DFT results

According to PET-OMat-S (machine-learned potential), Ti2MnIr2NiAl2 (space group P-4m2, tetragonal) has a volume of 13.6 Å³ per atom.
According to r²SCAN+D4, Au5Zn3 (space group P4/mmm, tetragonal) (+1.5% biaxial strain in the (001) plane, other dimensions held) has a density of states within about 0.2 eV of the Fermi level of 0.227 states/eV per atom, an energy relative to the unstrained cell of 6.056 meV/atom and a mean in-plane stress, positive in tension of 3.921 GPa.
According to r²SCAN+D3(BJ), InSbTe3 (space group Cm, monoclinic) has a volume of 32.4 Å³ per atom.
At the GFN1-xTB (tight binding) level, Pb4STe3 (space group R-3m, rhombohedral) (R3m order with 25% unlike pairs) (remark: doubtful: it includes the strain energy of another functional's geometry) shows an energy relative to the R-3m order of 0.153 meV/atom.
At the r²SCAN+rVV10 level, Mo2CrNbN4 (space group P-3m1, trigonal) shows a formation energy of -0.74 eV per atom.
At the r²SCAN level, tetragonal AgInS2 shows a volume of 24.6 Å³ per atom. In experiments on it, the volume is 24.16 Å³/atom (diffraction).
According to optPBE-vdW, RhNiCuAl (space group Pmmm) has a calculated band gap of 0.00 eV.
According to HISS, Zr2CrHf2Mn (space group Cmcm, orthorhombic) (remark: doubtful: it relaxed to a cell whose proportions differ from the given one's by over 8%) has a density of states within about 0.4 eV of the Fermi level of 0.641 states/eV per atom.